{"formula": "LaMnO3 (lanthanum manganese oxide)", "sg": "R-3c", "case": "spin-polarized, FM", "experiment": "LaMnO3 (orthorhombic perovskite, Pnma): band gap = 1.3 eV", "xc": "HSE06 hybrid DFT", "calculated E_gap [eV]": 0.00}
{"formula": "TiSiC2", "sg": "P3m1", "case": "lattice fixed to that of HfSiC2", "xc": "GGA-PBE", "calculated E_gap [eV]": 1.02}
{"formula": "In3GaO6", "sg": "R-3", "case": "R-3 ordered phase, 12% dissimilar pairs", "xc": "r2SCAN meta-GGA", "calculated E_gap [eV]": 2.00}
{"formula": "Ba2ZrTiO6", "sg": "Amm2", "experiment": "Ba2ZrTiO6 (alloy, Pm-3m): band gap = 3.3 eV (diffuse reflectance)", "xc": "r2SCAN+rVV10", "calculated E_gap [eV]": 3.23}